orthorhombic LaTiVO6 (Pna21, no. 33) by r2SCAN -> magnetic moment 0.00 μB/atom
MnCr5N3 (Cm) by r2SCAN -> heat of formation -0.44 eV atom⁻¹
monoclinic La2FeMoO6 (P21/c, no. 14) by HSE06 -> calculated direct gap Eg^dir 1.39 eV, ρ 6.90 g/cc, energy above the convex hull of competing phases 25 meV per atom; vs experiment: LaFe0.5Mo0.5O3 (alloy, orthorhombic perovskite, Pbnm, Pnma): optical gap 2.03 eV (ceramic, 298 K, direct allowed transition, diffuse reflectance)
ZrOS (P213) by r2SCAN -> magnetic moment 0.00 μB/atom
orthorhombic NiGe4 (Cmmm, no. 65), no spin by r2SCAN -> heat of formation 0.26 eV atom⁻¹
triclinic GaNbO3 (P-1, no. 2) by r2SCAN -> calculated energy band gap 0.00 eV
Ru4As3 (Pnma) by r2SCAN -> volume 15.3 Å3/atom
HoTi2Al (Cmmm) by r2SCAN (remark: 4f moments left out; the magnetic order is undecided) -> maximum atomic magnetic moment μ_max 0.59 Bohr magnetons, magnetisation μ0M 0.04 T, absolute DOS spin polarization at EF 0.00 %
Ni2Pd6Te (I4/mmm) by r2SCAN -> ρ 10.69 g/cc, energy above the convex hull of competing phases 50 meV per atom, cohesion energy 4.11 eV atom⁻¹, total DOS at the Fermi energy 0.70 per eV per atom
In2S3 (I41/amd) by r2SCAN -> ρ 4.50 g/cc, cohesion energy 3.50 eV atom⁻¹; vs experiment: density 4.63 g/cm³ (β, 300 K), cohesive energy 3.45 eV per atom (heats of formation)
cubic Ti3TaC4 (Pm-3m, no. 221) by PBEsol+DMFT at 600 K with a fixed double counting -> percentage of magnetic-ion-derived states at the poorer edge of the DMFT gap Eg, reported as 0 if Eg is zero or set by a wide band 0.00 %
rhombohedral Sr2NiPd6 (0001) (R-3m, no. 166) by r2SCAN -> WF 4.96 eV
Mn2IrPd2Be (P4/mmm) by r2SCAN -> maximum atomic magnetic moment μ_max 3.91 Bohr magnetons, magnetisation μ0M 0.04 T, absolute DOS spin polarization at EF 6 %, lowest energy among non-FM spin configurations, referenced to FM -220 meV per magnetic atom
monoclinic sodium nickel dioxide by a test of r2SCAN's magnetic order (no splitting calculated) -> HSE06 mean altermagnetic band splitting 0.000 eV
triclinic Li2Mn(CO3)2(O2) (P-1, no. 2) by r2SCANh -> heat of formation -1.60 eV atom⁻¹
monoclinic MnRu3Si4 (P21, no. 4) by r2SCAN -> ρ 7.59 g/cc, energy above the convex hull of competing phases 23 meV per atom, cohesion energy 5.67 eV atom⁻¹, total DOS at the Fermi energy 0.19 per eV per atom
YbCrSb (P4/nmm) by r2SCAN+rVV10 -> volume 23.3 Å3/atom
trigonal InIrO (P-3, no. 147), no spin by r2SCAN -> calculated energy band gap 0.00 eV
Ga3O4 (C2/m) by r2SCAN -> magnetic moment 0.00 μB/atom
rhombohedral FeRh3Bi12 (R-3, no. 148) by r2SCAN+rVV10 -> ρ 10.64 g/cc, energy above the convex hull of competing phases 72 meV per atom, cohesion energy 3.37 eV atom⁻¹, total DOS at the Fermi energy 0.17 per eV per atom
eta-carbide Nb4Ni2C by r2SCAN -> volume 14.2 Å3/atom
γ-dinickel orthosilicate by r2SCAN+U -> calculated energy band gap 3.68 eV
Zr3C (R3m) by r2SCAN -> ρ 6.22 g/cc, energy above the convex hull of competing phases 21 meV per atom, cohesion energy 6.71 eV atom⁻¹, total DOS at the Fermi energy 0.42 per eV per atom
cubic Ca6NbO8 (Fm-3m, no. 225) by r2SCAN -> heat of formation -3.14 eV atom⁻¹
rhombohedral TaRe2C2 (10-14) (R-3m, no. 166) by r2SCAN -> surface energy 3.31 J m-2
monoclinic CrFeB8 (P21/c, no. 14) by r2SCAN -> magnetic moment 0.00 μB/atom
monoclinic BiVSiO6 (Pc, no. 7) by r2SCAN+rVV10 -> volume 13.4 Å3/atom
monoclinic Li7O3 (P2/m, no. 10) by r2SCAN -> ρ 1.68 g/cc, energy above the convex hull of competing phases 21 meV per atom, cohesion energy 3.72 eV atom⁻¹, total DOS at the Fermi energy 0.05 per eV per atom
GeBO2 (C2) by r2SCAN -> volume 14.7 Å3/atom
pyrite-type cobalt ditelluride by r2SCAN -> volume 21.6 Å3/atom; vs experiment: CoTe2 (Pnnm): volume 21.60 Å³/atom (diffraction)
hexagonal Sr3MnSbF5 (P63mc, no. 186) by r2SCAN+U -> energy gain ΔE of the spin-spiral (SS) state vs. the lowest collinear state 7.3 meV per magnetic atom, spin-spiral rotation angle per unit length 557 ° per nm, modulation period of the spiral spin structure 6 Å, deviation from collinearity of the nearest mutually rotated spins in the spin spiral 60 °
triclinic Ba2SrFeN3 (P-1, no. 2) by r2SCAN -> volume 21.5 Å3/atom